Computed values

According to r2SCAN, the Ca-Pd compound Ca8Pd (Fm-3m, no. 225) has a bulk modulus B_0 of 20 GPa. According to PBEsol, the Sr-Mg-Pb compound Sr2MgPb3 (Cm, no. 8) has a bulk modulus B_0 of 33 GPa. According to PET-OMAD-S (machine-learned potential), Zr2Ti2C3 (C2/m) has a bulk modulus B_0 of 166 GPa. At the EAM (force field) level, TiAg5 (P4/mmm) shows a bulk modulus B_0 of 104 GPa. According to PBEsol, Ti10Mn8FeCu (I4/mmm) has a bulk modulus B_0 of 194 GPa. At the HSE06 level, niobium boride (NbB4) (Immm, no. 71) shows a bulk modulus B_0 of 259 GPa. At the r2SCAN level, BaGeO3 (R-3m, no. 166) (with the lattice vectors of BaSiO3) shows a bulk modulus B_0 of 201 GPa. At the r²SCAN+D3(BJ) level, C6H8F4Hg2N2 (P-1, no. 2) shows a bulk modulus B_0 of 28 GPa. At the r2SCAN level, the Co-Sn-Pb compound Co2Sn3Pb (Fmm2, no. 42) shows a bulk modulus B_0 of 105 GPa. At the LDA level, HfTeSe4 (C2/m, no. 12) shows a bulk modulus B_0 of 46 GPa. According to SevenNet-0 (machine-learned potential), silver cadmium aluminum sulfide (AgCd2AlS4) (Ama2, no. 40) has a bulk modulus B_0 of 47 GPa. According to PBEsol, yttrium selenide (YSe) (F-43m, no. 216) has a bulk modulus B_0 of 56 GPa. When YSe (Fm-3m) is measured, the bulk modulus is 82 GPa (powder, high-pressure energy-dispersive XRD). At the PBEsol level, the Cu-Pb compound Cu7Pb (Fm-3m, no. 225) shows a bulk modulus B_0 of 133 GPa. At the PET-OMat-S (machine-learned potential) level, the W-Co compound WCo2 (C2/m, no. 12) shows a bulk modulus B_0 of 256 GPa. According to r2SCAN, Sr2CuPAs (Cmc21, no. 36) has a bulk modulus B_0 of 47 GPa. At the r2SCAN level, ordered TaW0.8Mo0.2 (P4/mmm, no. 123) shows a bulk modulus B_0 of 254 GPa.